{"formula": "cubic strontium disilicide", "xc": "DFT-PBEsol", "lowest optical phonon at the zone centre (negative if imaginary) [cm⁻¹]": 62.39}
{"formula": "sodium oxide", "sg": "Pn-3m, no. 224", "xc": "vdW-DF-C09", "elastic constant C11 [GPa]": 25.53, "elastic constant C12 [GPa]": 32.74, "elastic constant C44 [GPa]": 12.98}
{"formula": "fcc cobalt", "xc": "DFT-r2SCAN", "density of states within about 0.2 eV of the Fermi level [states/eV per atom]": 0.651, "mean Fermi velocity [10⁵ m/s]": 5.429, "spin polarisation near the Fermi level [%]": -60.73, "largest spin moment on one atom [μB]": 1.962, "lab value": "Co (cubic close-packed (fcc), nanocrystalline, Fm-3m): ordered moment 1.8 μB (film, 21.6 nm, for Co, 300 K, SQUID magnetometry)"}
{"formula": "YYbAl2O6", "sg": "P-3m1, no. 164", "case": "[1-100]–[0001] shear strain: +2.4%", "xc": "DFT-r2SCAN", "mean electron effective mass [electron masses]": 0.41}